hcp cadmium (No. 194), at 4.5 gigapascals by r²SCAN -> theoretical band gap 0.00 eV; vs experiment: Cd (P63/mmc) at ambient pressure: band gap = 0 eV (a metal, no gap)
scheelite SrWO4 (I41/a), at 8 GPa by GGA-PBE -> theoretical band gap 4.43 eV
rhombohedral NiFe<sub>3</sub>Li<sub>3</sub>O<sub>8</sub> (No. 166) by HSE -> theoretical band gap 1.96 eV
orthorhombic vanadyl arsenate (No. 31), (001) plane strained biaxially by -0.75% by DFT-LDA -> theoretical band gap 1.54 eV